First-principles data

TbRuGa3 (space group Pm-3m), neutral Ru vacancy, 30-atom cell by PBEsol => N(E) within ~0.4 eV of EF 1.347 states/eV per atom, spin polarization around the Fermi energy -68.11 %, total spin magnetic moment of the cell 35.5 μ_B, largest local spin magnetic moment μ_spin 5.905 μ_B
MgRuO₄ (space group I4₁/a) by r²SCAN => magnetic moment 0.32 μ_B/atom
Ta₅NbW₆ (space group Immm), neutral Ta vacancy (site 1 of 3), relative to the pure elements, supercell of 24 atoms by HSE06 (remark: doubtful: it includes the strain energy of another functional's geometry) => formation energy 5.55 eV
BaSrF₂ (112̄0) surface (space group R3̄m), 4.4 Å slab by r2SCAN+SOC => computed band gap 0.00 eV
Pd3Ge (space group Pnma), (010) surface, 11.6 Å film by HISS (remark: doubtful: it includes the strain energy of another functional's geometry) => surface energy 1.52 J/m²
HfZr₃Al₂ (space group P3̄m1) by r²SCAN => bulk modulus B0 110 GPa
Hf₂Ti₃N₄ (space group P3̄m1), O atom occupying a N lattice site (site 2 of 2), 1 out of 16 by r²SCAN => cell parameter a 3.099 angstrom, lattice parameter c 12.43 angstrom, average distance from the dopant site to its 6 nearest neighbors 2.281 angstrom, volume change per atom 0.211 %
KNbO₃ (space group R3̄) by SevenNet-0 (machine-learned potential) => atomic volume 15.9 Å3/atom; vs experiment: KNbO3 (P4mm): volume 12.98 Å³/atom (diffraction)
C54 TiGe₂ (space group Fddd) by PBEsol => formation energy per atom -0.52 eV atom⁻¹
Pb₄SnS₅ (space group I4/m) by HSE06 => computed band gap 0.53 eV; vs experiment: Pb0.8Sn0.2S (alloy, Pnma): band gap 1.22 eV (295 K, diffuse reflectance)
Ti2MoFe (space group P4/mmm), (110) surface, 6.4 Å film by PBEsol => magnetic moment 0.17 μ_B/atom
BaBiSe₃ (space group P1̄), neutral Se-on-Bi antisite, relative to the pure elements, supercell of 30 atoms by PET-OMat-S (machine-learned potential) => formation energy 1.59 eV
Hf₃TiC₂N₂ (space group P4/mmm), neutral Ti-on-Hf antisite (next to 2 C and 4 N), calculated in a cell of 32 atoms by r²SCAN => N(E) within ~0.4 eV of EF 0.283 states/eV per atom
LaRhSn3 (space group I4mm), neutral Sn vacancy (9-fold site), 25-atom cell by GAM => N(E) within ~0.4 eV of EF 0.622 states/eV per atom
In₃SnBi (100) surface (space group C2/m), 11.4 Å slab by HSE12s+SOC => computed band gap 0.00 eV
RbIrTe₂ (112̄0) surface (space group R3̄m), 8.2 Å slab by SCAN (remark: doubtful: it includes the strain energy of another functional's geometry) => surface energy 0.56 J/m²
SrY2O4 (space group Fd-3m), Lu substituting for Y, 1 in 8 by r²SCAN => cell parameter a 9.758 angstrom, average distance from the dopant site to its 6 nearest neighbors 2.252 angstrom, volume change per atom -0.653 %
Cs₃BAs₂ (110) surface (space group C2/c), 20.2 Å slab by LDA (remark: doubtful: it includes the strain energy of another functional's geometry) => surface energy 0.25 J/m²
L12 Pd₃Sn (311) surface, 3.6 Å slab by PBEsol => mean nearest-neighbour distance 2.680 angstrom, vertical distance between the film's topmost and bottommost nuclei 2.409 angstrom, smallest interatomic separation 2.652 angstrom
MgSc₂SnO₆ (101̄0) surface (space group P3̄m1), 5.8 Å slab by HSEsol => computed band gap 2.86 eV
Ti₃MoIr₂ (010) surface (space group Cmmm), 13.1 Å slab by LDA => WF 4.13 eV
YLuSi₂ (space group Pm) by HSE06 => computed band gap 0.00 eV
Pd₃Se₂ (0001) surface (space group R32), 7.8 Å slab by PBEsol => N(E) within ~0.2 eV of EF 0.961 states/eV per atom
Mo₅Ir₄Ni (space group P4/mmm) by r²SCAN => N(E) within ~0.2 eV of EF 0.603 states/eV per atom
Mg₂ZnS₂Se (100) surface (space group Cmc2₁), 17.9 Å slab by TM => ionisation energy 5.97 eV
Ge₉C (010) surface (space group Cm), 3.9 Å slab by PBEsol => computed band gap 0.00 eV
ScBiS₃ (space group P2₁/m) by PET-OMat-S (machine-learned potential) => G_VRH 15.74 GPa, Hill-averaged Young's modulus 40.48 GPa, VRH Poisson's ratio 0.286, speed of sound (longitudinal, polycrystalline) 3.428 km s⁻¹, polycrystalline transverse sound velocity 1.876 km s⁻¹, θD from the mean sound velocity 210.2 K
hexagonal diamond Si by HSE06 => computed widest band gap in the vicinity of the Fermi level 1.149 eV, computed occupied-unoccupied gap 1.149 eV; vs experiment: band gap 1.2 eV (4-layer polytype, optical transmission)
YAg6Al4 (space group P-6m2), Cd substituting for Ag (11-fold site), 1 in 18 by rev-vdW-DF2 (remark: doubtful: it includes the strain energy of another functional's geometry) => substitution energy 0.23 eV
Mg₂AgO₆I (space group R3), neutral I-on-Mg antisite (site 1 of 2), relative to the pure elements, supercell of 40 atoms by MACE-MPA-0 (machine-learned potential) => formation energy 6.64 eV
Ni₂AgAl₃ (space group P3m1), Cu atom occupying a Ni lattice site (6-fold site), 1 out of 8 by SCAN => N(E) within ~0.4 eV of EF 0.466 states/eV per atom
SnGe5 (space group P3m1), neutral Ge vacancy (site 3 of 10), 48-atom cell by PBEsol (remark: doubtful: the moment doesn't fit the electron count, so bands are partly filled on this k-mesh) => total spin magnetic moment of the cell 0.641 μ_B, largest local spin magnetic moment μ_spin 0.027 μ_B